Compound, Space group, Case, Method, Remark, Volume [Å3/atom], observed
LiCa₂AgBr₆, R3, -, r²SCAN+D4, -, 28.5, -
In₃Cr₂NiO₆, C2/m, -, DFT-r2SCAN, not the ground state, 12.5, -
Ga4AlBN6, R3, -, r²SCAN+D4, -, 10.1, -
Mg2PN3, Cmc21, +2% biaxial strain in the (100) plane, DFT-PBEsol, -, 11.1, unstrained Mg2PN3 (Cmc21): volume = 10.87 Å³/atom (diffraction)
ZrNi2Al, Fm-3m, -, LAK, -, 14.6, -
ordered HgSe₀.₆₂₅Te₀.₃₇₅, P3m1, -, DFT-PBEsol, -, 30.9, -
Ta₂NbWRu₂, Cmmm, uniaxial strain ε = +1.5% along [001], DFT-HSE06, -, 16.0, -
Pb₃SnSe₃Te, R3m, -, GFN1-xTB (tight binding), -, 25.9, -
InLuZn, P6̄2m, -, DFT-r2SCAN, -, 21.0, -
Ti₃Pt₄, I4/mmm, -, DFT-r2SCAN, -, 15.9, -
VPt2, I4/mmm, -, DFT-r2SCAN, -, 14.7, VPt2 (Immm): volume = 14.39 Å³/atom (diffraction)
CaMgScIn, F4̄3m, -, SOGGA, -, 24.5, -
MnS, I4̄m2, -, DFT-r2SCAN, -, 21.3, MnS (F-43m): volume = 21.95 Å³/atom (diffraction)
Ra₄AsP₃H₄, R3m, -, DFT-r2SCAN, -, 27.6, -
Rb2MgC2O6, R-3m, -, PET-OMAD-S+D3(BJ) (machine-learned potential), -, 12.6, -
CsRbLiSb, P2₁/m, -, r²SCAN+rVV10, -, 40.2, -
Rh2Ru, Immm, -, DFT-r2SCAN, -, 13.7, -
RbLiMgTe₂, I4̄m2, -, SCAN, -, 32.1, -
RbLiTeBr₆, P312, -, DFT-PBEsol, -, 35.7, -
Zr2GaS4, P2/m, -, optB86b-vdW, -, 23.4, -
CdI2-type HfSe₂, -, -, HSE06+D3(BJ), -, 23.4, -
Hf₂NbSe₂Te₄, P3m1, uniaxial strain ε = +1.5% along [112̄0], DFT (LDA), -, 25.6, -
Nb3In, P4/mmm, -, r²SCAN+rVV10, -, 18.7, Nb3In (Pm-3n): volume = 18.64 Å³/atom (diffraction)
HfMo₂O₈, P3̄m1, "(0001) biaxial strain, ε = -2.4%", rVV10, -, 16.3, -
NbRhPb, F4̄3m, -, SevenNet-l3i5+D3(BJ) (machine-learned potential), -, 20.2, -
FrCs₃I₄, Cmmm, -, HSEsol, -, 56.9, -
NiAg₂Cu₃, P2/m, -, HISS, -, 13.6, -
V₂Co₃Ni, Cmmm, -, DFT-HSE06, -, 10.8, -
Ti3W, Immm, -, HSEsol+SOC, -, 16.3, -
Y₂B, R3̄m, -, DFT (LDA), -, 23.2, -
CdHg₆Se₇, R3m, -, Stillinger-Weber (force field), -, 28.1, -
Ti₄C₅, I4/m, -, MACE-MPA-0 (machine-learned potential), -, 11.1, -